Within DD-r²SCANH, trigonal Hf2S4Se2Zr (P3m1) is found to have a computed maximum bandgap in the neighbourhood of the Fermi energy of 1.474 eV and a computed occupied-unoccupied gap of 1.474 eV.
An I dopant on a Se site (site 3 of 3) in rhombohedral ordered MoSe1.75S0.25 (R3m) (1 in 14) was studied in HSE06+D3(BJ), where its computed maximum bandgap in the neighbourhood of the Fermi energy equals 0.838 eV and its computed occupied-unoccupied gap equals 0.000 eV.
Experimentally, undoped TeZn (F-43m) has a band gap of 2.39 eV (2 K). A Cr dopant on a Zn site in zincblende TeZn (1 in 16) was studied in SOGGA, where its computed maximum bandgap in the neighbourhood of the Fermi energy equals 0.625 eV and its computed occupied-unoccupied gap equals 0.000 eV.
Within r2SCAN, monoclinic ordered Sr4Te1.5Se1.5 (C2/m) is found to have a density ρ of 4.107 g/cm^3, a mean nearest-neighbor separation of 3.204 Å, a cell length a of 29.82 Å, a lattice constant b of 4.544 Å, a unit-cell edge length c of 7.910 Å and a ∠(a, c) of the conventional cell of 95.05 °.
Experimentally, NTi2 (P42/mnm) has a formation enthalpy of -397.4 kJ/mol (handbook value quoted as experimental). Within BEEF-vdW, epsilon-NTi2 (remark: doubtful: it includes the strain energy of another functional's geometry) is found to have an E_form of -1.26 eV atom⁻¹.
Within HSE06, monoclinic Ni3Pt4Ta2 (C2/m) (remark: doubtful: it includes the strain energy of another functional's geometry) is found to have an E_form of -0.62 eV atom⁻¹.
Within PBEsol, tetragonal GeHfTi (I4/mmm) is found to have a V/N of 17.2 Å3/atom.
Within HSE06, the neutral Sb vacancy (site 3 of 7) in orthorhombic Al2Ga3In2Sb7 (Imm2) (28-atom cell, from the pure elements) (remark: doubtful: it includes the strain energy of another functional's geometry) is found to have a formation energy of 2.62 eV.
MnFe2F8 (I-42m) was studied in CHGNet 0.3.0 (machine-learned potential) (remark: not the ground state), where its C11 equals 130.8 GPa, its C12 equals 80.32 GPa, its C13 equals 68.17 GPa, its C33 equals 95.92 GPa and its C44 equals 18.88 GPa.
Within r2SCAN, a Co dopant on a Bi site in tetragonal Bi2O2Se (I4/mmm) (1 in 10) is found to have a cell length a of 3.865 Å, a unit-cell edge length c of 12.40 Å, a mean distance between the dopant and its 4 nearest neighbours of 1.838 Å and a relative change in volume per atom of -0.518 %.
a (110)-oriented tetragonal PdPt4Zn5 surface (P4/mmm) (8.0 Å film) was studied in PBEsol (remark: doubtful), where its average DOS within approximately ±0.2 eV of the Fermi level equals 0.420 states/eV per atom.
Within HSE12s, a Mn dopant on a Pd site (site 2 of 3) in monoclinic Bi2Pd3S2 (C2/m) (1 in 12) is found to have an average DOS within approximately ±0.4 eV of the Fermi level of 0.268 states/eV per atom, a DOS spin polarization near EF of -5.16 %, a net spin magnetic moment per cell of 4.071 Bohr magnetons and a highest spin moment of any atom of 4.220 Bohr magnetons.
a (010)-oriented monoclinic InPt2Sr2 surface (C2/c) (5.9 Å film) was studied in r²SCAN+SOC, where its average DOS within approximately ±0.2 eV of the Fermi level equals 0.501 states/eV per atom.
tetragonal Al5Pt4Rh (P4/m) was studied in r2SCAN, where its average DOS within approximately ±0.2 eV of the Fermi level equals 0.322 states/eV per atom.
Within EAM (force field), cubic FeW3 (Fm-3m) is found to have an aggregate compressional wave velocity VP of 4.984 km s⁻¹, an isotropic aggregate VS of 2.723 km s⁻¹ and a Debye temperature from elastic constants of 367.6 K.
Within N12, the neutral Ta vacancy (site 2 of 2) in orthorhombic C4Ta3Zr (Pmmm) (32-atom cell, from the pure elements) (remark: doubtful: it includes the strain energy of another functional's geometry) is found to have a formation energy of 5.97 eV.
A neutral N-on-P antisite defect in tetragonal As2Ga4NP (P-4m2) (32-atom cell) was studied in r²SCAN+D4, where its computed occupied-unoccupied gap equals 0.000 eV.
Within PBEsol, the neutral Sb vacancy in tetragonal B4InPSb4 (I-4) (30-atom cell, from the pure elements) is found to have a formation energy of 1.45 eV.
Ir substituting for Mo in MoN (P3m1) (1 in 18) was studied in PBEsol, where its average DOS within approximately ±0.4 eV of the Fermi level equals 0.488 states/eV per atom.
Pt5S5Se3Te2 (P3m1) was studied in r²SCAN+D3(BJ), where its cell length a equals 3.710 Å and its unit-cell edge length c equals 25.38 Å.
tetragonal Hf3Si2 (P4/mbm) was studied in SOGGA, where its computed band-gap energy equals 0.00 eV.
tetragonal Ag2Ca2CoO2S2 (I4/mmm) was studied in PBEsol, where its magnetization M equals 0.21 μ_B/atom.
A Be dopant on a Ru site in B2 AlRu (1 in 16) was studied in HSE06, where its average DOS within approximately ±0.4 eV of the Fermi level equals 0.444 states/eV per atom.
A neutral P-on-As antisite defect (site 2 of 5) in monoclinic Al2As5Ga6P3 (Pm) (32-atom cell, from the pure elements) was studied in HSE06 (remark: doubtful: it includes the strain energy of another functional's geometry), where its formation energy equals -0.10 eV.
Within HSE06+D3(BJ), a sheet of HfZrVS6 (Cm) (1 layer) is found to have a CBM depth below vacuum of 5.71 eV.
S substituting for O (site 5 of 5) in Y2Si2O7 (P21/m) (1 in 28) was studied in r2SCAN (remark: doubtful: the cell isn't fully relaxed), where its energy of substitution equals 3.84 eV.
a (010)-oriented orthorhombic IrLa2Mg4Rh surface (Amm2) (6.2 Å film) was studied in HSE06, where its average DOS within approximately ±0.2 eV of the Fermi level equals 0.516 states/eV per atom.
Within optPBE-vdW, a 2D form of monoclinic Hf2Se10TiZr2 (Cm) (2 layers) is found to have a CBM depth below vacuum of 5.44 eV.
The neutral Cl vacancy in a sheet of ClCoF (36-atom cell) was studied in r2SCAN (remark: doubtful: the cell isn't fully relaxed), where its valence band maximum below the vacuum level equals 5.73 eV.
Experiment gives SSeSn (alloy, P-3m1) a band gap of 1.59 eV (nanostructure, diffuse reflectance). The neutral Sn vacancy in monoclinic SSeSn (C2) (36-atom cell) was studied in PBEsol, where its computed maximum bandgap in the neighbourhood of the Fermi energy equals 1.161 eV and its computed occupied-unoccupied gap equals 1.161 eV.
a (110)-oriented orthorhombic RhSc3 surface (Pnma) (7.8 Å film) was studied in r2SCAN, where its workfunction equals 3.61 eV.
a (100)-oriented orthorhombic In3N2P surface (Imm2) (7.4 Å film) was studied in MACE-MPA-0 (machine-learned potential), where its specific surface energy equals 0.74 J/m^2.